rev-vdW-DF2 run on SnZnO2 (Aem2, #39) finished: atomic volume = 15 Å3/atom
PBE+U run on Ag6Ni6MnO14 (R-3, #148) finished: net magnetic moment μ = 0.3 μ_B/atom
PBEsol run on Nb2Se5 (I4/mmm), at 2 GPa finished: near-Fermi-level density of states (DOS, window half-width ≈ 0.2 eV) = 0.501 states/eV per atom
PET-OMAD-S (machine-learned potential) run on Cs6OBr4 (R-3c, #167), (0001) biaxial strain, ε = +1.6% finished: strain energy E_s = 1.344 meV/atom, mean in-plane stress (negative in compression) = 0.312 GPa
LDA run on AgBiO2 (C2/m, #12) finished: shortest interatomic distance involving Bi = 2.164 Å
PBE run on Mo4PtNi3 (P4/mmm, #123) (remark: doubtful: it includes the strain energy of another functional's geometry) finished: ΔE_f = -0.1 eV per atom
PBE run on MnFe2PtNi12 (R-3m, #166) finished: near-Fermi-level density of states (DOS, window half-width ≈ 0.4 eV) = 1.047 states/eV per atom, spin polarization near E_F = -42.64 %, largest on-site spin moment = 3.026 μ_B
PBE run on ordered In0.25Ga0.5Al0.25P (Pm, #6), (010) biaxial strain, ε = +0.5% finished: maximum distance from Al to its first-shell neighbors = 2.442 Å, strain component in the direction normal to (010) = -0.281 %
PBE run on rock-salt HfC (Fm-3m) (remark: without LO-TO splitting) finished: highest-frequency Γ mode without LO–TO splitting = 424 1/cm
PBE run on CdZn3O4 (Cm), +2% uniaxial strain along [100] finished: strain energy E_s = 1.522 meV/atom, longitudinal stress in uniaxial tension (+) or compression (−) = 1.905 GPa
LDA (VWN) run on ScMn6Sn6 (P6/mmm, #191), antiferromagnetic order between adjacent (0001) planes finished: near-Fermi-level density of states (DOS, window half-width ≈ 0.4 eV) = 0.820 states/eV per atom, largest on-site spin moment = 2.138 μ_B; vs experiment: ScMn6Sn6 (P6/mmm): ordered moment = 2.15 μB (powder, for Mn, 2 K, neutron diffraction)
PBEsol run on CdVO3 (Cmcm, #63), relaxed from Cmc2_1 finished: largest on-site spin moment = 0.965 μ_B, total-energy difference E − E_Cmcm = 0.00 meV/atom
LDA run on NaAlSSe (R3m, #160), lattice fixed to that of AgAlSSe finished: lowest q = 0 optical phonon frequency ν_opt (minus sign if imaginary) = 32.15 1/cm
PBE run on Mo4GaTe8 (F-43m, #216), (001) biaxial strain, ε = -1% finished: mass per unit volume = 7.496 g/cm3, mean nearest-neighbour (NN) spacing = 2.639 Å, minimum first-shell distance around Mo = 2.643 Å, maximum distance from Mo to its first-shell neighbors = 3.052 Å, strain component in the direction normal to (001) = 0.711 %
PBE run on fluorite-type CoSi2, uniaxially strained by +2% along [111] finished: length of lattice vector a = 5.373 Å, mass per unit volume = 4.931 g/cm3, mean nearest-neighbour (NN) spacing = 2.322 Å, minimum first-shell distance around Co = 2.322 Å, maximum distance from Co to its first-shell neighbors = 2.341 Å, mean transverse strain ε_trans = -0.581 %; vs experiment: unstrained CoSi2 (CaF2 structure, Fm-3m): a = 5.356 Å (298 K); unstrained CoSi2 (Fm-3m): density = 4.9 g/cm³ (300 K)
PBEsol run on NbNi9Ga2 (P4/mmm, #123), (001) biaxial strain, ε = +1% finished: strain energy E_s = 1.465 meV/atom, mean in-plane stress (negative in compression) = 2.354 GPa
LDA run on AuAgSn2 (Imm2, #44), lattice fixed to that of AuCuSn2 finished: mean nearest-neighbour (NN) spacing = 2.658 Å, average distance from the Ag site to its 8 nearest neighbors = 2.707 Å
GFN1-xTB (tight binding) run on TiSSe (P-3m1, #164) (remark: doubtful: it relaxed to a cell whose proportions differ from the given one's by over 8%) finished: density of states at the Fermi level = 0.477 states/eV per atom
PBEsol run on ScGaAl2O6 (Cm, #8), lattice fixed to that of LuGaAl2O6 finished: conduction-band effective mass = 0.37 m_e
PBE run on ZrTiO4 (P21/m), -1.5% biaxial strain in the (100) plane finished: length of lattice vector a = 5.388 Å, b lattice parameter = 3.408 Å, unit cell dimension c = 7.303 Å, mass per unit volume = 5.138 g/cm3, mean nearest-neighbour (NN) spacing = 1.965 Å, minimum first-shell distance around O = 1.924 Å; vs experiment: unstrained ZrTiO4 (orthorhombic, Pbcn): density = 5.15 g/cm³ (theoretical density from unit cell)
MACE-MPA-0 (machine-learned potential) run on AlB2 (P6/mmm) (remark: without LO-TO splitting) finished: highest-frequency Γ mode without LO–TO splitting = 637 1/cm; vs experiment: highest zone-centre phonon = 980 cm⁻¹ (hexagonal AlB2-type, Raman scattering)
PBEsol run on PbSiS3 (R3c, #161), uniaxially strained by -2% along [0001] finished: length of lattice vector a = 6.626 Å, unit cell dimension c = 20.83 Å, mass per unit volume = 4.170 g/cm3, mean nearest-neighbour (NN) spacing = 2.218 Å, minimum first-shell distance around S = 2.047 Å, maximum distance from S to its first-shell neighbors = 2.047 Å
PBEsol run on ordered Cd2Ge0.5Si0.5O4 (P3m1, #156) finished: elastic-constant Debye temperature T_D = 304.3 K
WC run on HfZr2SiO8 (Amm2) (remark: doubtful: it includes the strain energy of another functional's geometry) finished: ΔE_f = -3.2 eV per atom
PBE run on rutile HfO2 (P42/mnm, #136), uniaxially strained by +1.2% along [100] finished: computed minimum direct energy gap = 4.041 eV; vs experiment: unstrained HfO2 (phase not stated): smallest direct gap = 5.9 eV
PBE run on B2NSb (R3m, #160) finished: atomic volume = 12 Å3/atom
PBEsol run on E-phase TiNiSi, pressurized to 3 GPa finished: computed band gap = 0.0 eV
r²SCAN+D3(BJ) run on SI (Aea2, #41) finished: mass per unit volume = 3.992 g/cm3, mean nearest-neighbour (NN) spacing = 2.221 Å, length of lattice vector a = 14.77 Å, b lattice parameter = 6.851 Å, unit cell dimension c = 5.229 Å, first-shell ⟨d⟩ at the I site = 2.499 Å
PBE+U run on Gd6Fe7Pt16 (Fm-3m) finished: net magnetic moment μ = 1.0 μ_B/atom
MACE-MPA-0 (machine-learned potential) run on Ag5InBiO6 (P312, #149) (remark: without LO-TO splitting) finished: highest-frequency Γ mode without LO–TO splitting = 448 1/cm
PBE+U run on Pb3HfTi2O9 (P4mm, #99) finished: conduction-band effective mass = 1.02 m_e
MACE-MPA-0 (machine-learned potential) run on Nb2S5 (C2/m, #12) finished: ΔE_f = -0.6 eV per atom